BLYP run on PdH (Fm-3m) finished: atomic volume = 9.4 Å^3/atom; vs experiment: volume = 8.52 Å³/atom (diffraction)
RPBE run on B2 ScPd finished: atomic volume = 18.8 Å^3/atom; vs experiment: volume = 17.69 Å³/atom (diffraction)
HSE06+D3 run on LaCoGe3 (I4mm) finished: atomic volume = 17.4 Å^3/atom; vs experiment: volume = 18.67 Å³/atom (diffraction)
BEEF-vdW run on MnI2 (P-3m1) finished: atomic volume = 37.3 Å^3/atom
revTPSS run on YVO4 (I41/amd) finished: atomic volume = 13.4 Å^3/atom; vs experiment: volume = 13.28 Å³/atom (diffraction)
r²SCAN run on Cs2CdSn3Se8 (P212121) finished: atomic volume = 35.4 Å^3/atom; vs experiment: volume = 33.44 Å³/atom (293 K, diffraction)
LAK run on CaAlSiN3 (Cc) finished: atomic volume = 11.8 Å^3/atom
r²SCAN+D4 run on vacancy-ordered double perovskite cesium tellurium bromide (Fm-3m) finished: atomic volume = 36.7 Å^3/atom; vs experiment: volume = 35.71 Å³/atom (diffraction)